First-principles data

At the r2SCAN level, VReN3 (Cmcm) shows a maximum magnetic moment on an individual atom of 0.87 μ_B, a net magnetization of 0.24 T, a modulus of the electron spin polarization P(EF) of 50 % and a lowest energy among non-FM spin configurations, referenced to FM of 9 meV per magnetic atom.
At the HSE06 level, KMn15Se15I (Cm) shows a maximum magnetic moment on an individual atom of 4.39 μ_B, a net magnetization of 0.00 T and a lowest energy among non-FM spin configurations, referenced to FM of -80 meV per magnetic atom.
According to r²SCAN+U, La₁₂CuNi₅O₂₄ (#2) (remark: the magnetic order is undecided) has a maximum magnetic moment on an individual atom of 1.61 μ_B, a net magnetization of 0.02 T and a lowest energy among non-FM spin configurations, referenced to FM of -75 meV per magnetic atom.
At the r2SCAN level, K₂Pt (#140) (remark: the magnetic order is undecided) shows a maximum magnetic moment on an individual atom of 0.07 μ_B, a net magnetization of 0.03 T and a modulus of the electron spin polarization P(EF) of 20 %.
According to r2SCAN, Ti₁₅S₁₆ (#8) (remark: the magnetic order is undecided) has a maximum magnetic moment on an individual atom of 0.23 μ_B, a net magnetization of 0.00 T, a modulus of the electron spin polarization P(EF) of 0.00 % and a lowest energy among non-FM spin configurations, referenced to FM of -2 meV per magnetic atom.
At the r2SCAN level, Lu5Ge3 (I4/mcm) shows a maximum magnetic moment on an individual atom of 0.05 μ_B, a net magnetization of 0.04 T and a modulus of the electron spin polarization P(EF) of 31 %.
At the r²SCAN+U+rVV10 level, PdV2F12 (R-3) shows a maximum magnetic moment on an individual atom of 1.40 μ_B, a net magnetization of 0.00 T and a lowest energy among non-FM spin configurations, referenced to FM of -3 meV per magnetic atom.
According to r²SCAN+U+rVV10, CoSc₂HfO₆ (#73) (remark: the magnetic order is undecided) has a maximum magnetic moment on an individual atom of 2.63 μ_B, a net magnetization of 0.00 T and a lowest energy among non-FM spin configurations, referenced to FM of -1 meV per magnetic atom.
At the r2SCAN level, CuNi₂S₄ (#227) shows a maximum magnetic moment on an individual atom of 0.51 μ_B, a net magnetization of 0.11 T, a modulus of the electron spin polarization P(EF) of 91 % and a lowest energy among non-FM spin configurations, referenced to FM of 17 meV per magnetic atom.
At the r²SCAN+U level, Fe₁₁Ti(PO₄)₈ (#2) shows a maximum magnetic moment on an individual atom of 3.50 μ_B, a net magnetization of 0.00 T and a lowest energy among non-FM spin configurations, referenced to FM of -14 meV per magnetic atom.
According to r2SCAN, Mn₂Ir₃Ga (#123) has a maximum magnetic moment on an individual atom of 3.73 μ_B, a net magnetization of 0.00 T, a modulus of the electron spin polarization P(EF) of 0.00 % and a lowest energy among non-FM spin configurations, referenced to FM of -23 meV per magnetic atom.
At the r²SCAN+rVV10 level, Cs₁₂O₃Te₂ (#11) (remark: the magnetic order is undecided) shows a maximum magnetic moment on an individual atom of 0.02 μ_B, a net magnetization of 0.02 T and a modulus of the electron spin polarization P(EF) of 64 %.
At the r²SCAN+U level, VO (#63) shows a maximum magnetic moment on an individual atom of 2.11 μ_B, a net magnetization of 0.00 T and a lowest energy among non-FM spin configurations, referenced to FM of -508 meV per magnetic atom.
According to r2SCAN, La3SnN (P63/mmc) (remark: the magnetic order is undecided) has a maximum magnetic moment on an individual atom of 0.06 μ_B, a net magnetization of 0.03 T and a modulus of the electron spin polarization P(EF) of 4 %.
At the r2SCAN level, Co₃Ga₄ (#119) shows a maximum magnetic moment on an individual atom of 0.77 μ_B, a net magnetization of 0.00 T and a modulus of the electron spin polarization P(EF) of 0.00 %.
According to r2SCAN, Fe₅Pd₃ (#2) has a maximum magnetic moment on an individual atom of 3.14 μ_B, a net magnetization of 1.73 T, a modulus of the electron spin polarization P(EF) of 63 % and a lowest energy among non-FM spin configurations, referenced to FM of 28.4 meV per magnetic atom.
At the r²SCAN+U level, LiMg₄AlV₄O₁₀ (#2) shows a maximum magnetic moment on an individual atom of 2.17 μ_B, a net magnetization of 0.00 T and a lowest energy among non-FM spin configurations, referenced to FM of -213 meV per magnetic atom.
At the r2SCAN level, Ag₇ZnGa₇MoTe₄S₁₂ (#1) shows a maximum magnetic moment on an individual atom of 2.48 μ_B, a net magnetization of 0.00 T and a lowest energy among non-FM spin configurations, referenced to FM of -5 meV per magnetic atom.
At the r2SCAN level, Fe₃Ni₅Si (#123) shows a maximum magnetic moment on an individual atom of 3.07 μ_B, a net magnetization of 1.19 T, a modulus of the electron spin polarization P(EF) of 39 % and a lowest energy among non-FM spin configurations, referenced to FM of 5 meV per magnetic atom.
At the r2SCAN level, LiTi₃O₄ (#162) (remark: the magnetic order is undecided) shows a maximum magnetic moment on an individual atom of 0.38 μ_B, a net magnetization of 0.28 T, a modulus of the electron spin polarization P(EF) of 100 % and a lowest energy among non-FM spin configurations, referenced to FM of 0.0 meV per magnetic atom.
At the r2SCAN level, Hf₂TiSi₂ (#127) shows a maximum magnetic moment on an individual atom of 0.66 μ_B, a net magnetization of 0.00 T, a modulus of the electron spin polarization P(EF) of 0.00 % and a lowest energy among non-FM spin configurations, referenced to FM of -29 meV per magnetic atom.
According to r²SCANh, NiIn14Ge6S28 (P-1) (remark: the magnetic order is undecided) has a maximum magnetic moment on an individual atom of 1.57 μ_B and a net magnetization of 0.02 T.
According to r2SCAN, Zr₂Pb₂C (#164) (remark: the magnetic order is undecided) has a maximum magnetic moment on an individual atom of 0.04 μ_B, a net magnetization of 0.03 T and a modulus of the electron spin polarization P(EF) of 39 %.
According to r2SCAN, Gd2V2O2Se3 (C2/m) has a maximum magnetic moment on an individual atom of 6.83 μ_B, a net magnetization of 0.00 T and a lowest energy among non-FM spin configurations, referenced to FM of -66 meV per magnetic atom.
According to r²SCAN+U, Mg3Mo3O8 (P21) has a maximum magnetic moment on an individual atom of 1.69 μ_B, a net magnetization of 0.00 T and a lowest energy among non-FM spin configurations, referenced to FM of -131 meV per magnetic atom.
According to r2SCAN, Th₃MnSi₅ (#189) has a maximum magnetic moment on an individual atom of 3.05 μ_B, a net magnetization of 0.00 T, a modulus of the electron spin polarization P(EF) of 0.00 % and a lowest energy among non-FM spin configurations, referenced to FM of -9 meV per magnetic atom.
At the r2SCAN level, NaGdGe28Te6Se24 (P1) (remark: the magnetic order is undecided) shows a maximum magnetic moment on an individual atom of 7.00 μ_B, a net magnetization of 0.05 T and a lowest energy among non-FM spin configurations, referenced to FM of 0.0 meV per magnetic atom.
At the r2SCAN level, Ba₅Pt₂In (#140) shows a maximum magnetic moment on an individual atom of 0.03 μ_B, a net magnetization of 0.01 T and a modulus of the electron spin polarization P(EF) of 4 %.
According to HSE06, Gd₇TiV₇SiO₃₂ (#42) (remark: the magnetic order is undecided) has a maximum magnetic moment on an individual atom of 6.90 μ_B, a net magnetization of 0.13 T and a lowest energy among non-FM spin configurations, referenced to FM of -1 meV per magnetic atom.
According to r2SCAN, Ni6ZnAl (Fm-3m) has a maximum magnetic moment on an individual atom of 0.45 μ_B, a net magnetization of 0.31 T, a modulus of the electron spin polarization P(EF) of 57 % and a lowest energy among non-FM spin configurations, referenced to FM of 42.9 meV per magnetic atom.
According to r2SCAN, Ag₂(BF₄)F₂ (#26) (remark: the magnetic order is undecided) has a maximum magnetic moment on an individual atom of 0.33 μ_B, a net magnetization of 0.09 T, a modulus of the electron spin polarization P(EF) of 100 % and a lowest energy among non-FM spin configurations, referenced to FM of 0.0 meV per magnetic atom.
At the r2SCAN level, Co₂B (#140) shows a maximum magnetic moment on an individual atom of 1.43 μ_B, a modulus of the electron spin polarization P(EF) of 46 % and a lowest energy among non-FM spin configurations, referenced to FM of 46 meV per magnetic atom. Measurements on it find an ordered moment of 0.8 μB (tetragonal CuAl2-type, for Co).